When Hf3Rb4S14 [C2/c] is calculated with HSE06, the calculated band gap is 2.85 eV. When UPaMgO6 [P-31c] is calculated with HSE06, the calculated band gap is 3.73 eV. We ran HSE06 on La2H2TeSe [P-3m1] and found that its calculated band gap is 2.64 eV. We ran GW (G0W0 from r²SCAN) on Al2TeSe2 [I4_1md] and found that its calculated band gap is 4.02 eV. We ran r2SCAN on Ga2CaS4 [P2_1/c] and found that its calculated band gap is 2.82 eV. When Ga2CaS4 (orthorhombic, Fddd) is measured, the band gap is 4.2 eV. When Pt2Rh9Ru [P4/mmm] is calculated with r2SCAN, the calculated band gap is 0.00 eV. When V4MnCuO12 [C2] is calculated with r²SCAN+U, the calculated band gap is 0.24 eV. We ran HSE06 on gamma-BiB3O6 [P21/c] and found that its calculated band gap is 4.94 eV. As measured, BiB3O6 (C2) has a band gap of 4.55 eV (single crystal).